Computed values

Crystal & Symmetry & Case & Theory & Result & measured \\
\hline
Pb2(OH)Cl3·4H2O & P1 & no spin & r2SCAN+rVV10 & cell volume per atom 13.6 Å³ per atom & - \\
CoMnSe2 & P-3m1 & - & r2SCAN+rVV10 & ρ$_{calc}$ 6.23 g/cm3; decomposition energy ΔE$_d$ (compound minus competing phases) 71 meV atom⁻¹; atomisation energy per atom 4.01 eV atom⁻¹ & - \\
SrIBr & Pnma & - & r2SCAN+rVV10 & formation energy -2.17 eV atom⁻¹ & - \\
Mg$_2$Ru$_4$IrSi$_3$ & No. 160 & - & r²SCAN & rigidity modulus 115 GPa; Young's modulus 295 GPa & - \\
KTl$_3$Cl$_4$ & No. 229 & - & DD-RSH-CAM with spin-orbit coupling & computed band gap 2.97 eV & - \\
alpha-sodium ferrite & No. 166 & - & r2SCAN+U & maximum local moment m$_{max}$ 4.03 μB; magnetization 0.00 T; energy advantage of parallel spin alignment over the best alternative arrangement -1 meV per magnetic atom & saturation moment per atom = 1.25 μB (in a saturating field, pulsed-field magnetization to 25 T); NaFeO2 (β, Pna21): ordered moment = 4.2 μB (for Fe, 290 K) \\
Cs$_4$Mo$_2$O$_7$(O$_2$) & No. 1 & - & r2SCAN+U & static ε$_r$ 7.6 & - \\
BaCrRuH$_6$ & No. 15 & - & r²SCAN & maximum altermagnetic splitting ΔE$_{max}$ 0.66 eV; avg. altermagnetic splitting ΔE$_{avg}$ 0.232 eV; E(lowest non-altermagnetic order) − E(lowest altermagnetic order) 7.2 meV per magnetic atom & - \\
Sc$_3$Co$_4$Al & No. 139 & - & GGA-PBE & cell volume per atom 14.2 Å³ per atom & - \\
CoCO$_3$ (cobaltous carbonate) & No. 167 & - & r²SCAN & maximum local moment m$_{max}$ 2.59 μB; magnetization 0.00 T; energy advantage of parallel spin alignment over the best alternative arrangement -10 meV per magnetic atom & saturation magnetisation = 0.0603 T (in the basal plane, spontaneous weak ferromagnetic moment of canted antiferromagnet, not sublattice saturation) \\
KAuTe & No. 26 & - & GGA-PBE & magnetization M 0.00 Bohr magnetons per atom & - \\
HfNiAl & No. 189 & - & r²SCAN & magnetization M 0.00 Bohr magnetons per atom & - \\